Computed values

Q: What does PET-OMat-S+D3(BJ) (machine-learned potential) give for monoclinic C₅FeO₅ in C2/c, No. 15 (-2% biaxial strain in the (001) plane)?
A: The volume is 15.4 Å³ per atom.
In experiments on unstrained C5FeO5 (C2/c), the volume is 16.01 Å³/atom (diffraction).